{"formula": "cubic K2SnCl6", "sg": "Fm-3m", "case": "-1% biaxial strain in the (001) plane", "xc": "PET-OMat-S (machine-learned potential)", "cell volume per atom [Å3/atom]": 29.6, "experimental value": "unstrained K2SnCl6 (Fm-3m): volume = 27.64 Å³/atom (diffraction)"}
{"formula": "mercurous iodide (HgI)", "sg": "P63mc, No. 186", "case": "external pressure of 0.5 GPa", "xc": "DFT-LDA", "cell volume per atom [Å3/atom]": 31.9, "experimental value": "HgI (I4/mmm) at ambient pressure: volume = 34.92 Å³/atom (150 K, diffraction)"}
{"formula": "Ag8Li", "sg": "P-3m1, No. 164", "xc": "r2SCAN meta-GGA", "cell volume per atom [Å3/atom]": 17.1}
{"formula": "Ge5Si4C", "sg": "Imm2", "case": "-0.5% biaxial strain in the (001) plane", "xc": "SevenNet-l3i5 (machine-learned potential)", "cell volume per atom [Å3/atom]": 19.6}